First-principles data

Within PET-OMAD-S (machine-learned potential), AgAlSeTe (Cc) (-3.6% biaxial strain in the (001) plane) is found to have an E(ε) − E(0) of 11.02 meV per atom and a direction-averaged in-plane stress σ$_{ip}$ (positive for tension) of -1.874 GPa. CoTiF6 (Fm-3m) (-4.5% biaxial strain in the (001) plane, other dimensions held) was studied in PBEsol (remark: not the ground state), where its net magnetization equals 0.38 Bohr magnetons per atom. Within GLLB-SC, Cd$_5$PbS$_6$ (Cm) is found to have a conduction-band effective mass of 0.33 m_e. FeNiGe$_2$ (Pmc2$_1$) (biaxial ε$_∥$ = -2.25%, (001) plane) was studied in PBE, where its N(E) within ~0.2 eV of E$_F$ equals 0.730 states/eV per atom, its degree of spin polarisation around E$_F$ equals -51.09 %, its maximum atom-resolved spin moment equals 1.212 μB, its E(ε) − E(0) equals 6.839 meV per atom and its direction-averaged in-plane stress σ$_{ip}$ (positive for tension) equals -3.654 GPa. Sn4S5Se3 (Cm) (-2.4% biaxial strain in the (001) plane, other dimensions held) was studied in PBEsol, where its average nearest-neighbor distance ⟨d$_{NN}$⟩ equals 2.588 Å, its shortest bond length from Sn to its first coordination sphere equals 2.548 Å and its first-shell Sn bond distance (max.) equals 2.683 Å. TlMgLaMoO$_6$ (F-43m) was studied in vdW-DF-cx, where its mean atomic volume equals 12.6 Å³ per atom. W$_6$PtAg (Pm-3) was studied in revPBE, where its calculated E$_g$ equals 0.00 eV. Within PBE, ReWS$_2$Se$_2$ (P3m1) is found to have a N(E) within ~0.2 eV of E$_F$ of 0.486 states/eV per atom. Within PBEsol, Sr2FeO3Cl (P4/nmm) (spins ferromagnetic) is found to have a lattice parameter a of 3.879 Å, a c lattice constant of 14.29 Å, a density ρ of 4.859 g cm⁻³ and an average nearest-neighbor distance ⟨d$_{NN}$⟩ of 2.243 Å. In experiments on Sr2FeO3Cl (P4/nmm), a = 3.924, c = 14.298 Å (diffraction). Within PBE, Pb$_2$BiNbO$_6$ (Amm2) ([001] axis strained uniaxially by -2%) is found to have a first-shell Nb bond distance (max.) of 1.926 Å and an average lateral strain of 0.356 %. AgInFe$_4$O$_8$ (F-43m) was studied in rSCAN (remark: not the ground state; doubtful), where its maximum atom-resolved spin moment equals 4.113 μB. wurtzite cadmium(II) oxide (P6$_3$mc) was studied in LDA, where its mean atomic volume equals 15.8 Å³ per atom. When CdO (Fm-3m) is measured, the volume is 12.94 Å³/atom (diffraction).